Computed values

Within r²SCAN+D4, InGa3Al4N8 (Cm) (+1.5% uniaxial strain along [001], other dimensions held) is found to have a calculated Eg^dir of 2.464 eV. Experimentally, CuInS2 (I-42d) has a highest zone-centre phonon of 328 cm⁻¹ (infrared spectroscopy). trigonal CuInS2 (P3m1) was studied in PBE (remark: without LO-TO splitting), where its highest Γ-point phonon frequency equals 313 cm-1. Within PET-MAD-S 1.6+D3(BJ) (machine-learned potential), monoclinic Mo3S2Se6W (Cm) (-3% biaxial strain parallel to (100)) is found to have a volume per atom of 19.1 Å^3/atom. TiRuO3 (R3c) was studied in LAK, where its hole effective mass (harmonic mean over directions) equals 1.065 m₀. Within MACE-MPA-0 (machine-learned potential), HfTiV2O8 (Cmm2) (-2.4% uniaxial strain along [100]) is found to have a strain energy of 5.737 meV atom⁻¹ and an axial stress under uniaxial loading (tensile positive) of -7.175 GPa. Within SevenNet-l3i5 (machine-learned potential), A15 Mo3Si is found to have a bulk modulus B of 265 GPa. Within PET-MAD-S 1.6 (machine-learned potential), scheelite-type O4RbRe is found to have a volume per atom of 18.5 Å^3/atom. 1T-S2Ta was studied in PBE+D3(BJ), where its bulk modulus B equals 53 GPa. tetragonal Al5Mo3 (P4/mmm) ([110], [001] shear strain component = +1.5%) was studied in PBEsol, where its electronic DOS in a window of about ±0.2 eV centered on the Fermi energy equals 0.695 states/eV per atom. Within PBEsol, orthorhombic Ca2Cu (Pnma) (uniaxial [100] strain of +3.6%) is found to have a volume per atom of 29.4 Å^3/atom. Within LDA, Ta3W4Ag (Pm) is found to have an electronic DOS in a window of about ±0.2 eV centered on the Fermi energy of 0.687 states/eV per atom. Within PET-OMat-S (machine-learned potential), hexagonal AlAs3GaIn (P63mc) is found to have a lowest Γ-point phonon frequency excluding acoustic modes (imaginary reported as negative) of 30.75 cm-1. Within PBEsol, orthorhombic HfO8Ti2W (Imm2) (uniaxial [010] strain of -0.8%) is found to have a largest on-site spin moment of 0.398 Bohr magnetons, a strain energy of 0.891 meV atom⁻¹ and an axial stress under uniaxial loading (tensile positive) of -2.957 GPa. trigonal C3HfTaV (P-3m1) (uniaxial [0001] strain of +0.8%) was studied in PET-OMat-S (machine-learned potential), where its volume per atom equals 10.9 Å^3/atom. Within PBEsol, orthorhombic O5Ta2 (Pmmn) (remark: without LO-TO splitting) is found to have a highest Γ-point phonon frequency of 996 cm-1. orthorhombic GeO6Si2 (C222) (uniaxial [100] strain of -1.6%) was studied in rigid-ion Morse (force field), where its volume per atom equals 14.8 Å^3/atom. tetragonal Mn3S2Se (I-4m2) (ε_biax = -3.6% in the (001) plane, all other strains zero) was studied in PBE (remark: not the ground state), where its average nearest-neighbor distance ⟨dNN⟩ equals 2.404 Å, its distance from selenium to the closest atom in its first coordination shell equals 2.503 Å and its distance from Se to its farthest first-shell neighbor equals 2.503 Å. Within PBE, tetragonal Co4Hf4Si7 (I4/mmm) (+2% biaxial strain parallel to (001)) is found to have an electronic DOS in a window of about ±0.4 eV centered on the Fermi energy of 0.471 states/eV per atom, a strain energy of 14.07 meV atom⁻¹ and a mean in-plane stress (negative in compression) of 7.989 GPa. orthorhombic CuO2 (Cmcm) was studied in r²SCAN+D3(BJ), where its unit-cell parameter a equals 2.945 Å, its b-axis length equals 9.830 Å, its cell length c equals 3.761 Å, its volumetric mass density equals 5.829 g/cm³, its average nearest-neighbor distance ⟨dNN⟩ equals 1.944 Å and its distance from copper to the closest atom in its first coordination shell equals 1.941 Å. tetragonal BiCuOSe (P4/nmm) (-1% biaxial strain parallel to (110)) was studied in vdW-DF, where its strain energy equals 1.410 meV atom⁻¹ and its mean in-plane stress (negative in compression) equals -1.175 GPa. tetragonal As2GaO8Sc (P-4) was studied in PBEsol (remark: without LO-TO splitting), where its highest Γ-point phonon frequency equals 935 cm-1. cubic Sc3Tl (Pm-3m) was studied in PBE, where its lowest Γ-point phonon frequency excluding acoustic modes (imaginary reported as negative) equals 114.0 cm-1. Within PBEsol, BaSrTi2O6 (Amm2) (-4.5% uniaxial strain along [001], other dimensions held) is found to have an average nearest-neighbor distance ⟨dNN⟩ of 2.087 Å, a distance from oxygen to the closest atom in its first coordination shell of 1.925 Å and a distance from O to its farthest first-shell neighbor of 2.003 Å. Within SevenNet-0 (machine-learned potential), rhombohedral Co3RuSi8 (R-3m) (-1.2% biaxial strain parallel to (0001)) is found to have a volume per atom of 13.3 Å^3/atom. Within GW (G0W0@PBEsol), chalcopyrite NaPN2 (I-42d) (-0.8% biaxial strain in the (001) plane) is found to have a calculated Eg^dir of 6.699 eV. TiIn (P-6m2) was studied in PBE, where its electronic DOS in a window of about ±0.2 eV centered on the Fermi energy equals 1.256 states/eV per atom, its average Fermi velocity equals 2.720 10⁵ m/s, its spin polarization P close to the Fermi level equals -36.05 %, its largest on-site spin moment equals 0.335 Bohr magnetons and its E − E(CuPt-type) equals -16.52 meV atom⁻¹. Within PBEsol, CuZnAlSb2 (Pmmm) (remark: doubtful: it includes the strain energy of another functional's geometry) is found to have a formation energy from the elements of 0.23 eV atom⁻¹. orthorhombic NbO4V (Cmmm) (+2% biaxial strain parallel to (010)) was studied in PBEsol, where its unit-cell parameter a equals 6.700 Å, its b-axis length equals 6.600 Å, its cell length c equals 3.013 Å, its volumetric mass density equals 5.181 g/cm³, its average nearest-neighbor distance ⟨dNN⟩ equals 1.991 Å and its distance from oxygen to the closest atom in its first coordination shell equals 1.977 Å. RuCuGa4 (Pmmm) (+1.5% biaxial strain in the (001) plane, other dimensions held) was studied in PBE+rVV10L, where its electronic DOS in a window of about ±0.2 eV centered on the Fermi energy equals 0.366 states/eV per atom. Within SevenNet-0 (machine-learned potential), tetragonal O6SnSrZr2 (P4/mmm) is found to have a formation energy from the elements of -2.76 eV atom⁻¹. Within vdW-DF, hexagonal AuNaTe (P63/mmc) (uniaxial [0001] strain of +0.5%) (remark: without LO-TO splitting) is found to have a highest Γ-point phonon frequency of 165 cm-1. tetragonal O6Pb2SnZr (I4/m) was studied in SevenNet-0 (machine-learned potential), where its lowest Γ-point phonon frequency excluding acoustic modes (imaginary reported as negative) equals -84.02 cm-1.